compound & space group & system & theory & remark & result & experiment \\
\hline
trigonal TaWN & P31m, No. 157 & - & DFT-PBEsol & - & volume per atom 12.6 A^3/atom & - \\
tetragonal HfIrGa₅ & P4/mmm, No. 123 & - & PET-OMat-S (machine-learned potential) & - & bulk modulus K 114 GPa & - \\
rhombohedral CuPtF₆ & R3̄, No. 148 & - & DFT-PBEsol & - & volume per atom 12.3 A^3/atom & CuPtF6 (P-1): volume = 12.28 Å³/atom (diffraction) \\
orthorhombic Nb₂WCN₂ & Amm2, No. 38 & - & rev-vdW-DF2 & - & density of electronic states g(E) within roughly 0.2 eV on either side of the Fermi level 0.183 states/eV per atom & - \\
monoclinic TiZr₂S₂Se₄ & C2/m, No. 12 & - & DFT (LDA) & - & ΔH_f -1.43 eV per atom & - \\
Ag2Te2Se & C2/m & - & HISS & - & lowest zone-center optical phonon frequency (negative if imaginary) 36.96 cm-1 & - \\
rhombohedral Ti₃Te₄ & R3̄m, No. 166 & - & r2SCAN+rVV10 & without LO-TO splitting & highest phonon wavenumber at q = 0 (without LO–TO splitting) 245 cm-1 & - \\
Hf2SnSSe5 & Cm & +3% uniaxial strain along [010], other dimensions held & r2SCANh & - & calculated E_g^dir 1.207 eV & - \\
1T-NbTe2 & P-3m1 & -1.5% uniaxial strain along [1-100] & r2SCAN+D3(BJ) & without LO-TO splitting & highest phonon wavenumber at q = 0 (without LO–TO splitting) 267 cm-1 & unstrained NbTe2 (monoclinic distorted 1T, C2/m): highest zone-centre phonon = 254.1 cm⁻¹ (Raman spectroscopy) \\
rhombohedral BaIr & R3̄m, No. 166 & - & r2SCAN+D3(BJ) & - & calculated band gap 0.00 eV & - \\
hexagonal Ti₂VC & P6₃/mmc, No. 194 & - & DFT (r2SCAN) & - & lattice parameter a 2.957 angstrom; lattice parameter c 14.03 angstrom; ρ_calc 4.961 g cm⁻³; average nearest-neighbor distance 2.287 angstrom & - \\
WMoO6 & R3m & - & revPBE0 & - & lowest zone-center optical phonon frequency (negative if imaginary) 43.61 cm-1 & - \\
orthorhombic ScYN₂ & Pmmn, No. 59 & - & DFT (r2SCAN) & without LO-TO splitting & highest phonon wavenumber at q = 0 (without LO–TO splitting) 590 cm-1 & - \\
tetragonal silver aluminium diselenide & P4̄m2, No. 115 & - & hybrid DFT (HSE06) & - & calculated band gap 1.84 eV & AgAlSe2 (I-42d): band gap = 2.7 eV (powder, diffuse reflectance) \\
orthorhombic Ba₂CaF₆ & Immm, No. 71 & on the lattice of Ba2PbF6 & DFT-PBEsol & without LO-TO splitting & highest phonon wavenumber at q = 0 (without LO–TO splitting) 299 cm-1 & - \\
tetragonal VMnZn & I4mm, No. 107 & - & RPA@r2SCAN & - & ΔH_f -0.07 eV per atom & - \\